With GW (G0W0@PBEsol), we obtain for rhombohedral LiF<sub>2</sub>H (space group #166) (+4.5% biaxial strain in the (11-20) plane, other dimensions held) a calculated minimum direct band gap of 12.32 eV. Calculations on monoclinic C<sub>2</sub>H<sub>8</sub>N<sub>4</sub>O<sub>3</sub> (space group #14) (at 0.5 GPa) with optB86b-vdW yield a calculated minimum direct band gap of 5.324 eV. Calculations on C14H12Cl6Si2 (space group P-1) with PBEsol+D3(BJ) yield a calculated minimum direct band gap of 4.146 eV. With PBEsol+D3, we obtain for monoclinic C<sub>3</sub>H<sub>9</sub>ISn (space group #11) (at 4.5 GPa) (remark: doubtful: the cells may differ in a second way, such as a distortion that only some of them made, so their differences needn't come from the stated change) a calculated minimum direct band gap of 3.251 eV. Calculations on high tridymite (SiO<sub>2</sub>) with B1WC yield a calculated minimum direct band gap of 7.208 eV. Measurements on SiO2 (P42/mnm) find an optical gap of 8.75 eV (single crystal, 290 K, optical absorption threshold). Calculations on orthorhombic CP<sub>2</sub>OSe<sub>2</sub> (space group #19) with HSE06+D3(BJ) yield a calculated minimum direct band gap of 1.440 eV and a median energy of optical excitations of 4.354 eV. With HSE06+D3(BJ), we obtain for trigonal silver fulminate (AgNCO) (space group R-3) a calculated minimum direct band gap of 4.340 eV. With GGA-PBEsol, we obtain for tetragonal Mg<sub>2</sub>Ti<sub>2</sub>Ir<sub>2</sub>InAl (space group #115) (-0.5% biaxial strain in the (001) plane) a calculated minimum direct band gap of 0.941 eV. With GGA-PBEsol, we obtain for cubic Rb<sub>3</sub>SbBr<sub>6</sub> (space group #225) (at 3 GPa) a calculated minimum direct band gap of 2.658 eV. With HSE, we obtain for monoclinic MgSbTe<sub>2</sub>I (space group #12) a calculated minimum direct band gap of 1.855 eV. Calculations on monoclinic BeCdHg<sub>4</sub>Zn<sub>2</sub>Te<sub>8</sub> (space group #8) with r²SCAN0 yield a calculated minimum direct band gap of 1.546 eV. Calculations on rhombohedral Mg<sub>2</sub>AlTaO<sub>6</sub> (space group #146) with TASK yield a calculated minimum direct band gap of 5.768 eV. Calculations on rhombohedral CaBi<sub>2</sub>TiO<sub>6</sub> (space group #146) (at 8 GPa) with TASK yield a calculated minimum direct band gap of 3.859 eV. Calculations on SnPt3Se8 (space group C2/m) (+2.25% shear strain between [010] and [100]) with r²SCAN+D3(BJ) yield a calculated minimum direct band gap of 0.700 eV. With GGA-PBEsol, we obtain for CaIrO3-type Al2O3 (space group Cmcm) (at 4.5 GPa) a calculated minimum direct band gap of 4.678 eV. In experiments on Al2O3 (R-3c) at ambient pressure, the band gap is 9.0 eV. Calculations on triclinic C<sub>6</sub>H<sub>11</sub>NO<sub>5</sub> (space group #1) (at 1 GPa) with HSE06+D3 yield a calculated minimum direct band gap of 6.711 eV. With HSE06+D3, we obtain for trigonal Hf<sub>4</sub>SnS<sub>5</sub>Se<sub>5</sub> (space group #156) a calculated minimum direct band gap of 1.896 eV. With HSE06+D3, we obtain for C3Te8 (space group P-1) (at 1 GPa) a calculated minimum direct band gap of 0.926 eV. With TPSSh, we obtain for BaNb2O6 (space group Pmma) (+1.6% biaxial strain in the (010) plane, other dimensions held) a calculated minimum direct band gap of 3.372 eV. Experimentally, unstrained BaNb2O6 (C2221) has a band gap of 3.77 eV (powder, diffuse reflectance). With AM05, we obtain for tetragonal CdZn<sub>2</sub>O<sub>3</sub> (space group #119) (remark: doubtful: the gap is so narrow that the bands may be crossed or inverted) a calculated minimum direct band gap of 0.101 eV. Calculations on monoclinic HI<sub>3</sub> (space group #11) with rev-vdW-DF2 yield a calculated minimum direct band gap of 0.419 eV. With HSE, we obtain for full-Heusler TiFe2Ge (space group Fm-3m) a calculated minimum direct band gap of 1.795 eV. With HSE, we obtain for tetragonal CsHBr<sub>2</sub> (space group #140) a calculated minimum direct band gap of 5.658 eV. With B3LYP, we obtain for orthorhombic C<sub>5</sub>H<sub>12</sub>Cl<sub>2</sub>N<sub>2</sub>Pd (space group #19) (at 4.5 GPa) a calculated minimum direct band gap of 4.055 eV. Calculations on rhombohedral Pb<sub>7</sub>S<sub>3</sub>Se<sub>3</sub>Te (space group #160) with HSE yield a calculated minimum direct band gap of 0.817 eV. With DD-r²SCANH, we obtain for N (space group P63/mmc) (+1% biaxial strain in the (0001) plane) a calculated minimum direct band gap of 14.67 eV. In the lab, N2 (Pa-3) shows an optical gap of 8.5 eV (film, 6 K, VUV absorption). With HSE, we obtain for BaGe3O4 (space group P-62c) (+1.6% biaxial strain in the (10-10) plane) a calculated minimum direct band gap of 3.171 eV. With GW (G0W0@HSE06), we obtain for NaHg2GaSe3S (space group Cm) a calculated minimum direct band gap of 1.445 eV. With HSE06+D3, we obtain for rhombohedral Pt<sub>3</sub>NiS<sub>8</sub> (space group #166) (+2.4% biaxial strain in the (10-10) plane) a calculated minimum direct band gap of 1.153 eV, an energy difference ΔE with respect to the unstrained lattice of 6.715 meV atom⁻¹ and a mean in-plane stress (negative in compression) of 2.362 GPa. Calculations on Bi3InS6 (space group Cmc21) with r²SCAN yield a calculated minimum direct band gap of 1.886 eV. Calculations on Bi2InO4F (space group C2/m) (+0.8% biaxial strain in the (001) plane) with GLLB-SC yield a calculated minimum direct band gap of 4.054 eV. Calculations on orthorhombic AgNa<sub>4</sub>Cl<sub>5</sub> (space group #71) (on the lattice of KNa4Cl5) with r²SCANh yield a calculated minimum direct band gap of 4.290 eV.